Calculated properties

With SCAN, we obtain for beta-lithium aluminide (remark: doubtful; without LO-TO splitting) a highest zone-center phonon frequency of 305 cm-1. Calculations on InN₃ScY [P3̄m1] (P-3m1 order with 33% unlike pairs) with HSE03 yield a computed band gap of 1.70 eV. With PW91, we obtain for FeSi-type cobalt monosilicide (-3% biaxial strain in the (001) plane, other dimensions held) an energy relative to the unstrained cell of 35.58 meV/atom and a mean in-plane stress, positive in tension of -18.32 GPa. With HSE06, we obtain for Al₂As₂Ga₃P₃ [R3m] a computed band gap of 1.92 eV. With HSE06, we obtain for pyrite cobalt disulfide a net magnetic moment of 0.33 μB/atom. As measured, it has a saturation moment per atom of 0.283 μB (pyrite). With MACE-MPA-0+D3(BJ) (machine-learned potential), we obtain for aluminum oxychloride [Pmmn] (+2% uniaxial strain along [100]) a volume of 15.6 Å³/atom. In the lab, unstrained AlOCl (Pmmn) shows a volume of 16.71 Å³/atom (diffraction). Calculations on Cu6ZnGe [P-6m2] (-1.6% biaxial strain in the (0001) plane) with PBEsol yield a density of states within about 0.2 eV of the Fermi level of 0.290 states/eV per atom, an energy relative to the unstrained cell of 6.055 meV/atom and a mean in-plane stress, positive in tension of -5.111 GPa. Calculations on cupric oxide [P4₂/mmc] (+1.2% biaxial strain in the (001) plane) with PBEsol yield a volume of 10.9 Å³/atom. As measured, unstrained CuO (C2/c) has a volume of 10.11 Å³/atom (diffraction). With PBEsol, we obtain for CdMgS₄Zn₂ [P3m1] (-1% biaxial strain in the (0001) plane) an energy relative to the unstrained cell of 1.575 meV/atom and a mean in-plane stress, positive in tension of -1.194 GPa. Calculations on TiMoN2O2 [C2/m] (-0.5% biaxial strain in the (010) plane) with PET-OMat-S (machine-learned potential) yield an energy relative to the unstrained cell of 0.541 meV/atom and a mean in-plane stress, positive in tension of -1.389 GPa. With rVV10, we obtain for NbS₂Te₂W [P3m1] (-2% uniaxial strain along [11-20]) a mean transverse strain of 0.432 %. With PBEsol, we obtain for 4H-silicon carbide [P6₃mc] (at 4 GPa) a lowest optical phonon at the zone centre (negative if imaginary) of 188.4 cm⁻¹ and a mean electronic relative permittivity of 7.138. In experiments on SiC (4-layer polytype, P63mc) at ambient pressure, the electronic permittivity is 6.78 (along c, fit to measured refractive indices). Calculations on AlGe₂Sn [Pmm2] with PBE (remark: doubtful: it includes the strain energy of another functional's geometry) yield a formation energy of 0.23 eV/atom. With PET-OMAD-S (machine-learned potential), we obtain for AsNbPTa [Cm] (+1.5% uniaxial strain along [010]) a volume of 16.4 Å³/atom. With SCAN, we obtain for wurtzite cadmium selenide [P6₃mc] an elastic constant C11 of -92.38 GPa, an elastic constant C12 of 208.6 GPa, an elastic constant C13 of 38.75 GPa, an elastic constant C33 of 81.36 GPa and an elastic constant C44 of 12.00 GPa. As measured, it has a C11 of 74.9 GPa (single crystal, 298 K), a C12 of 45.2 GPa, a C13 of 39.3 GPa (hexagonal, point group 6mm, single crystal), a C33 of 83.55 GPa (hexagonal, single crystal, 298 K) and a C44 of 13.4 GPa. With PET-OMat-S (machine-learned potential), we obtain for lutetium scandate [R3m] (-1.5% uniaxial strain along [0001]) (remark: without LO-TO splitting) a highest zone-center phonon frequency of 621 cm-1. With PET-OMat-S (machine-learned potential), we obtain for C₃Mo₂Nb₃W [P3m1] a formation energy of -0.31 eV/atom. Calculations on AgRu₃ [Immm] with PBE yield a density of 11.20 g/cm³, a mean distance to the nearest neighbour of 2.584 Å, a lattice constant a of 2.743 Å, a lattice constant b of 4.601 Å, a lattice constant c of 9.656 Å and a mean distance from the Ag site to its 14 nearest neighbours of 2.916 Å. With LDA, we obtain for Co₂FeMn [Cmm2] a computed band gap of 0.00 eV. Calculations on AgLaO₆PbTe [F4̄3m] with r2SCAN yield a computed band gap of 0.87 eV. With PBEsol, we obtain for Ca₂HfO₆Sn [Pmm2] a density of 5.852 g/cm³, a mean distance to the nearest neighbour of 2.072 Å, a lattice constant a of 4.049 Å, a lattice constant b of 5.664 Å, a lattice constant c of 5.856 Å and a mean distance from the Ca site to its first shell of neighbours of 2.489 Å. Calculations on Al₂GaInSe₆ [R3] with MACE-MPA-0+D3(BJ) (machine-learned potential) yield a volume of 21.7 Å³/atom. With r2SCAN, we obtain for ordered Mg₀.₅Zn₀.₅Se [R3̄m] a computed smallest direct gap of 1.183 eV. Calculations on ordered Hf₀.₅Ti₀.₅Ge [Amm2] with MS2 yield a density of states within about 0.2 eV of the Fermi level of 0.410 states/eV per atom and a mean Fermi velocity of 4.331 10⁵ m/s.